compound & symmetry & case & theory & remark & mean atomic volume [Å³/atom] & experiment \\
\hline
GeMgO₄Zn & No. 36 & - & MACE-MPA-0+D3(BJ) (machine-learned potential) & - & 9.7 & - \\
PtAu2 & P-3m1 & - & vdW-DF3-opt1 & - & 16.5 & - \\
AgMg2AlTe4 & I-42m & at 1.5 GPa & PET-MAD-S 1.6+D3(BJ) (machine-learned potential) & - & 30.5 & - \\
Mg₃SeTe₃Zn & No. 8 & +0.75% biaxial strain in the (100) plane & HSE06 hybrid DFT & - & 31.0 & - \\
Bi₄S₃SeTe₂ & No. 160 & - & rVV10 & - & 30.2 & - \\
Al₂Bi₅Ga₃ & No. 119 & - & r2SCAN+SOC & - & 32.4 & - \\
MoPt2 & Immm & -1.5% uniaxial strain along [100] & DFT (PBEsol) & - & 14.8 & unstrained MoPt2 (Immm): volume = 14.77 Å³/atom (diffraction) \\
InPS₄ & No. 82 & +1% uniaxial strain along [001] & r2SCAN meta-GGA & - & 24.9 & unstrained InPS4 (I-4): volume = 23.87 Å³/atom (diffraction) \\
CdH₅Na₃ & No. 140 & - & mBEEF & - & 13.9 & - \\
A15 Mo3Pt & Pm-3n & - & MS0 & - & 15.3 & volume = 15.50 Å³/atom (diffraction) \\
BiRhS & No. 198 & - & HISS & - & 19.2 & - \\
VZn2Ga & C2/m & - & r2SCAN meta-GGA & - & 13.7 & - \\
CdO₆SnTe & No. 149 & - & r2SCAN0 & - & 12.7 & - \\
Ag₈ScTi & No. 83 & - & r2SCAN meta-GGA & - & 17.3 & - \\
Mg3ZnSe4 & P-43m & - & PET-OMAD-S (machine-learned potential) & - & 25.2 & - \\
HfLu₂O₅ & No. 15 & - & r2SCAN+rVV10 & - & 13.4 & - \\
Se₂TlY & No. 194 & +2% biaxial strain in the (0001) plane & r2SCAN meta-GGA & - & 29.9 & - \\
CsKMg2P2 & P4mm & - & vdW-DF2 & - & 29.2 & - \\
Cd₄SeTe₅Zn₂ & No. 156 & +1.5% biaxial strain in the (0001) plane & HSE06 hybrid DFT & - & 32.7 & - \\
Al₂YZn₂ & No. 139 & - & r2SCAN meta-GGA & - & 18.1 & - \\
AlGaIn₂P₄ & No. 8 & - & DFT-LDA & - & 22.5 & - \\
Se₂Zr & No. 166 & at 1 GPa & rev-vdW-DF2 & - & 25.3 & - \\
GeO₅Sr₃ & No. 215 & - & rigid-ion Morse (force field) & - & 17.4 & - \\
Ga₂LiRbS₄ & No. 82 & - & PET-OMAD-S (machine-learned potential) & - & 23.3 & - \\
CaZrHf2O7 & C2 & - & r2SCAN meta-GGA & - & 15.4 & - \\
O₂Te & No. 43 & - & PET-OMAD-S (machine-learned potential) & doubtful: it relaxed to a cell whose proportions differ from the given one's by over 8% & 15.4 & O2Te (P41212): volume = 14.66 Å³/atom (diffraction) \\
TiMo3C2N2 & P-3m1 & - & DFT (PBEsol) & - & 10.0 & - \\
ZrVC & P21/m & - & HSE06 hybrid DFT & - & 14.1 & - \\
AuInTe₂ & No. 115 & - & DFT (PBEsol) & - & 32.6 & - \\
Al2Sn3SiO11 & P1 & - & rVV10 & - & 14.7 & - \\
alpha-Li₂O & - & +3% uniaxial strain along [001] & PBEsol+D3(BJ) & - & 8.0 & unstrained Li2O (Fm-3m): volume = 8.22 Å³/atom (diffraction) \\
AsGe₂PRu₄Y₂ & No. 38 & - & HSE06 hybrid DFT & - & 16.9 & - \\